compound & space group & case & method & remark & calculated E$_{g}$ [eV] & observed \\
\hline
ScZrAg4Ga2 & P-6m2 & - & HSE06 & - & 0.0 & - \\
MgVO$_{2}$ & C2/m & - & mBJ & - & 2.4 & - \\
NaAgSe & P63/mmc & - & HSE06 & - & 0.7 & - \\
VCo$_{3}$S$_{4}$ & P$\bar{4}$3m & - & HSE12s & - & 0.0 & - \\
CdAl$_{2}$SeTe$_{3}$ & P1 & +3% [010] uniaxial strain, lateral dimensions fixed & HSE06 & - & 2.4 & - \\
CaAl$_{2}$S$_{4}$ & R$\bar{3}$m & - & DD-PBE0 & - & 3.3 & CaAl2S4 (Fddd): band gap = 4.83 eV (single crystal, 13 K, optical absorption) \\
Sr$_{2}$AuO$_{2}$Cl & R$\bar{3}$m & - & r2SCANh & - & 3.7 & - \\
BaCuAs$_{2}$ & Cmcm & keeping the BaPdAs$_{2}$ lattice & GGA-PBEsol & - & 0.0 & - \\
WB$_{2}$ & R$\bar{3}$m & - & LDA+SOC & - & 0.0 & WB2 (P63/mmc): band gap = 0 eV (metallic, no gap) \\
TaRh & P2/m & - & GGA-PBEsol & - & 0.0 & TaRh (phase not stated): band gap = 0 eV (a metal, no gap) \\
GeSe$_{2}$O$_{6}$ & P2$_{1}$/c & (100) in-plane biaxial strain of -0.5% & PBEsol0 & - & 6.5 & unstrained GeSe2O6 (P21/c): band gap = 5.27 eV (powder, optical diffuse reflectance) \\
CrAl$_{4}$ & Im$\bar{3}$m & - & PBEsol+DMFT & - & 0.0 & - \\
W$_{3}$MoAl$_{2}$C$_{2}$ & P3m1 & - & PBEsol+DMFT & - & 0.0 & - \\
KMg$_{4}$PAs$_{2}$ & P4/mmm & - & HSE06 & - & 1.8 & - \\
C$_{2}$BrNO & P$\bar{1}$ & 1.5 GPa & DD-PBE0 & - & 6.0 & - \\
Li2MgHgF6 & R3 & - & DD-PBE0 & - & 7.7 & - \\
MgCdZn$_{2}$TeSe$_{3}$ & Cm & strained +1.5% in shear between [010] and [001] & LDA & - & 1.0 & - \\
AlAsSiS & P3m1 & - & r2SCAN0 & - & 2.6 & - \\
Ba$_{2}$Zn & Amm2 & - & HSE06 & - & 0.0 & - \\
HfO2 & Pca21 & - & HSE06 & - & 6.0 & HfO2 (phase not stated): band gap = 5.5 eV (bulk) \\
MnSe$_{2}$ & P6$_{3}$/mmc & keeping the VSe$_{2}$ lattice & HSE06 & - & 0.0 & - \\
VPb$_{2}$Cl$_{6}$ & C2/m & - & rMS-RPBEl & - & 1.3 & - \\
wurtzite MgTe & P63mc & +3% shear strain between [11-20] and [1-100] & HSE06 & - & 3.2 & unstrained MgTe (β, wurtzite, P63mc): band gap = 3.49 eV (direct) \\
Ca$_{2}$AlAsO$_{6}$ & Fm$\bar{3}$m & keeping the Sr$_{2}$AlAsO$_{6}$ lattice & r²SCAN & doubtful: two programs disagree under PBEsol & 2.2 & - \\
Pb$_{5}$Se$_{3}$Te$_{2}$ & Immm & 2 GPa & HSE06 & - & 0.6 & - \\
CdPb$_{3}$Te$_{4}$ & Pmm2 & - & HSE06 & - & 0.5 & - \\
Pt$_{7}$Ni & Fm$\bar{3}$m & (001) in-plane biaxial strain of +1% & r2SCAN+rVV10 & - & 0.0 & - \\
SrIrGe$_{3}$ & I4mm & keeping the SrNiGe$_{3}$ lattice & r²SCAN & - & 0.0 & - \\
Lu$_{4}$Te$_{3}$S$_{3}$ & Pm & - & DD-RSH-CAM & - & 1.8 & - \\
LuCo$_{2}$Ge$_{2}$ & I4/mmm & -3% uniaxial deformation along [001] & HSE06 & - & 0.0 & - \\
Sb$_{4}$O$_{2}$S$_{2}$TeSe & Cm & -2% uniaxial deformation along [010] & LDA & - & 0.5 & - \\
MgBi$_{2}$HfO$_{6}$ & R3 & strained +3% in shear between [11$\bar{2}$0] and [0001] & HSE06 & doubtful: the k-points may have missed a band edge, or a crossing of bands & 4.4 & - \\